DFT results

Crystal & Space group & System & Theory & Calculated minimum direct band gap [eV] & expt. \\
\hline
C8H8BrNO2 & P21 & at 2 GPa & rev-vdW-DF2 & 2.470 & - \\
ZrSn2S2Se4 & Cm, no. 8 & at 2 gigapascals & HSE06+D3 & 1.429 & - \\
ZnSc2SnN4 & Pm, no. 6 & - & GW (G0W0@PBE) & 1.695 & - \\
ZnSc2GeN4 & I-42m, no. 121 & using the ZnIn2GeN4 cell parameters & HSE06 & 3.840 & - \\
ordered Sn0.2Ge0.8Te & Cm, no. 8 & ε = +2% along [100], all other strain components zero & PBEsol & 0.359 & - \\
Sc3Y2Ga2N7 & R3m, no. 160 & at 6 gigapascals & HSE06 & 2.046 & - \\
Ba2CaSb2 & P-3m1, no. 164 & using the Ba2SrSb2 cell parameters & WC & 0.365 & - \\
C2N4O4Te3 & C2/c, no. 15 & uniaxial strain ∥ [010]: -2.4% & rVV10 & 0.401 & - \\
CaBiSe2Br & C2/m & +0.75% biaxial strain in the (001) plane & PBEsol & 1.754 & - \\
YScTl2Se4 & P2/m, no. 10 & - & MS1 & 1.258 & - \\
InGa4P2As3 & Imm2, no. 44 & biaxially strained by -4.5% in the (001) plane & MN12-SX & 1.364 & - \\
Ga3AlN3P & R3m, no. 160 & biaxially strained by -0.5% in the (0001) plane & GW (G0W0@HSE06) & 1.276 & - \\
ordered ZnS0.5Se0.5 & R3m, no. 160 & at 4.5 gigapascals & HSE06@PBE & 2.769 & - \\
zinc sulphide & Cmcm, no. 63 & - & r2SCAN0+SOC & 4.291 & ZnS (F-43m): band gap = 3.7 eV (295 K, optical transmission) \\
Ag2CaGeS2Se2 & Fmm2, no. 42 & - & HSE06 & 2.154 & - \\
Y3Sc2AlN6 & Pmm2, no. 25 & - & vdW-DF-cx & 0.198 & - \\